{"formula": "Mo3S4Se2", "sg": "No. 8", "xc": "HSE06", "theoretical band gap E_g [eV]": 0.00}
{"formula": "CsNaY2Se4", "sg": "No. 187", "xc": "HSE06", "average electron effective mass [m_e]": 0.49}
{"formula": "Ca2SrCl6", "sg": "No. 189", "xc": "PBEsol", "formation energy from the elements [eV per atom]": -2.45}
{"formula": "Cs2SrZn2Se3S", "sg": "No. 8", "xc": "HSE06", "formation energy from the elements [eV per atom]": -1.35}
{"formula": "TaCu2In", "sg": "No. 225", "xc": "PBEsol", "C44 [GPa]": 75.34, "Poisson's ratio from the Hill-averaged bulk and shear moduli": 0.361, "longitudinal wave speed c_L in a polycrystal [km s⁻¹]": 4.420, "polycrystalline shear wave velocity [km s⁻¹]": 2.062, "elastic Debye temperature θ_D [K]": 280.0}
{"formula": "Co2Al5", "sg": "C2/m", "xc": "PBEsol", "cell volume per atom [A^3/atom]": 13.0, "expt.": "Co2Al5 (P63/mmc): volume 13.67 Å³/atom (diffraction)"}
{"formula": "MgYAu2Cd2", "sg": "No. 164", "case": "+1.5% biaxial strain in the (0001) plane, other dimensions held", "xc": "LDA+SOC", "mean density of states in a window of roughly ±0.2 eV centred on E_F [states/eV per atom]": 0.495}
{"formula": "FeGeF6", "sg": "No. 148", "xc": "LDA+U", "maximum local spin moment [Bohr magnetons]": 3.680}
{"formula": "BiSbSeTe2", "sg": "R-3m", "xc": "LDA", "remark": "doubtful: it includes the strain energy of another functional's geometry", "formation energy from the elements [eV per atom]": -0.22}
{"formula": "InGa3Te2S2", "sg": "P3m1", "case": "+2.25% shear strain between [1-100] and [11-20]", "xc": "PET-MAD-S 1.6+D3(BJ) (machine-learned potential)", "remark": "without LO-TO splitting", "highest phonon wavenumber at q = 0 (without LO–TO splitting) [1/cm]": 311}
{"formula": "CdZn2SeTe2", "sg": "No. 3", "xc": "SCAN+rVV10", "formation energy from the elements [eV per atom]": -0.40}
{"formula": "Au4Si", "sg": "No. 121", "case": "-4.5% uniaxial strain along [110]", "xc": "r²SCAN", "remark": "doubtful", "energy difference ΔE with respect to the unstrained lattice [meV/atom]": 4.943}